With r2SCAN+D3(BJ)-ATM, we obtain for tetragonal Cu<sub>4</sub>Y in I4/mmm a volume of 15.0 Å³ per atom.

With PET-MAD-S 1.6 (machine-learned potential), we obtain for hexagonal germanium carbide in P-6m2 a volume of 12.1 Å³ per atom.

Calculations on tetragonal BeGeAs<sub>2</sub> in I-42d with r2SCAN meta-GGA yield a volume of 19.8 Å³ per atom.

Measurements on TlF (Pbcm) find a volume of 21.68 Å³/atom (diffraction). Calculations on orthorhombic thallium fluoride in Pbcm with rev-vdW-DF2 yield a volume of 21.7 Å³ per atom.

Calculations on tetragonal Ni<sub>2</sub>Fe in I4/mmm with EAM (force field) yield a volume of 10.5 Å³ per atom.

Calculations on NbRhAs in Pnma with PET-MAD-S 1.6 (machine-learned potential) yield a volume of 15.4 Å³ per atom.

With DFT (PBEsol), we obtain for orthorhombic Cu<sub>4</sub>SiGe in Imma a volume of 13.1 Å³ per atom.

With DFT (PBEsol), we obtain for trigonal NiCo<sub>2</sub>Ti<sub>2</sub>Si<sub>4</sub> in P-3m1 a volume of 13.6 Å³ per atom.

With r2SCAN meta-GGA, we obtain for Ti6Ga2Se in Fm-3m a volume of 17.7 Å³ per atom.

With MACE-MPA-0 (machine-learned potential), we obtain for Np2Pt2In in P4/mbm a volume of 22.5 Å³ per atom.

Calculations on rhombohedral Sn<sub>3</sub>Cu<sub>2</sub> in R-3c with DFT-LDA yield a volume of 20.1 Å³ per atom.

With r2SCAN meta-GGA, we obtain for Ti3NbNi4 in I4mm a volume of 13.6 Å³ per atom.

Calculations on monoclinic Ni<sub>2</sub>TiTe<sub>3</sub> in P2<sub>1</sub>/m with r2SCAN+D3(BJ) yield a volume of 22.2 Å³ per atom.

Calculations on TiRu3Al2 in P4/mmm with SevenNet-l3i5 (machine-learned potential) yield a volume of 14.1 Å³ per atom.

With PET-OMat-S (machine-learned potential), we obtain for orthorhombic AlPtWNb<sub>5</sub> in Pmm2 a volume of 17.3 Å³ per atom.

Calculations on rhombohedral NiSeS in R-3m with rVV10 yield a volume of 17.9 Å³ per atom.

Calculations on K2MnI2Cl4 in I4/mmm with DFT (PBEsol) yield a volume of 29.0 Å³ per atom.

With r2SCAN meta-GGA, we obtain for orthorhombic Sr<sub>3</sub>BaSi<sub>6</sub> in Amm2 a volume of 25.4 Å³ per atom.

Calculations on orthorhombic In<sub>4</sub>IrCa in Pmma with PET-MAD-S 1.6 (machine-learned potential) yield a volume of 23.2 Å³ per atom.

With HSE06 hybrid DFT, we obtain for YCuC in P42/mmc a volume of 15.9 Å³ per atom.

Calculations on monoclinic SnZn<sub>2</sub>SeS<sub>3</sub> in Cm with r2SCAN meta-GGA yield a volume of 23.1 Å³ per atom.

With r2SCAN meta-GGA, we obtain for cubic IrFeRuSi in F-43m a volume of 12.9 Å³ per atom.

Calculations on triclinic MgHgCd<sub>2</sub>Te<sub>4</sub> in P1 with PET-OMat-S+D3(BJ) (machine-learned potential) yield a volume of 34.4 Å³ per atom.

With HSE06 hybrid DFT, we obtain for tetragonal AcSrO<sub>2</sub>I in I4mm a volume of 26.0 Å³ per atom.

Calculations on hexagonal Ti<sub>3</sub>Zr<sub>3</sub>GeSi<sub>2</sub> in P-62m with PET-OMAD-S (machine-learned potential) yield a volume of 17.4 Å³ per atom.

Calculations on orthorhombic Mo<sub>2</sub>W<sub>3</sub>Nb in Imma with r2SCAN meta-GGA yield a volume of 16.1 Å³ per atom.

With DFT (PBEsol), we obtain for trigonal Co<sub>3</sub>Fe<sub>2</sub>Ge in P-3m1 a volume of 11.2 Å³ per atom.

With vdW-DF3-opt2, we obtain for monoclinic Bi<sub>2</sub>Te<sub>2</sub>Se in C2/m a volume of 32.6 Å³ per atom.

Experimentally, UO2F2 (R-3m) has a volume of 16.03 Å³/atom (diffraction). With CHGNet 0.3.0+D3(BJ) (machine-learned potential), we obtain for rhombohedral uranyl fluoride in R-3m a volume of 16.2 Å³ per atom.

Calculations on monoclinic MoTiS<sub>4</sub> in Cm with BEEF-vdW yield a volume of 20.0 Å³ per atom.

In experiments on HgTe (F-43m), the volume is 34.01 Å³/atom (diffraction). With DFT (PBEsol), we obtain for wurtzite mercury telluride a volume of 34.6 Å³ per atom.

Calculations on monoclinic PtSTe in Cm with r2SCAN+D3(BJ) yield a volume of 22.9 Å³ per atom.